Compound	Space group	Case	Theory	Remark	Result	experiment
LaZn₄	No. 63	with b the longest axis and c the shortest	DFT (r2SCAN)	-	lattice constant a 6.282 Å; lattice constant b 10.215 Å; lattice constant c 6.030 Å	a = 6.34, b = 10.312, c = 6.122 Å (296 K, diffraction, on the paper's own axes)
Ta₂Se	No. 129	r2SCAN-relaxed structure	LAK + Boltzmann transport with a constant mean free path	the same calculation in r2SCAN missed its lab check; without dispersion, so weakly bound layers or chains may lie too far apart; the mean Hall coefficient's sign depends on the scattering that is assumed; so anisotropic that a polycrystal's value can lie far from the mean	ordinary weak-field Hall coefficient at 295 K (negative if electron-like) (field along a) -6.27 ×10⁻¹⁰ m³/C; ordinary weak-field Hall coefficient at 295 K (negative if electron-like) (field along c) -0.556 ×10⁻¹⁰ m³/C; ordinary weak-field Hall coefficient at 295 K (negative if electron-like) (averaged over directions) -4.36 ×10⁻¹⁰ m³/C	-
the reaction CH3CHO* → CH2CHO* + H* on Mo(110)	-	-	optB88-vdW//rev-vdW-DF2	not checked against measurements	reaction energy (each species adsorbed separately) -0.47 eV	-
L12 Al₃Sc Σ5 (210)[001] STGB containing Ta substituted for Al	-	number of solute atoms per unit GB area = 2.68 nm⁻²	LAK + Landauer transport	the same calculation in r2SCAN missed its lab check on pure metals' clean boundaries; may not be converged	specific resistance added to the clean boundary's 1.13 fΩ m²; specific resistance 2.69 fΩ m²; mean electron reflection probability 60.7 %; Landauer conductance per area 0.2255 ×10¹⁵ S/m²	-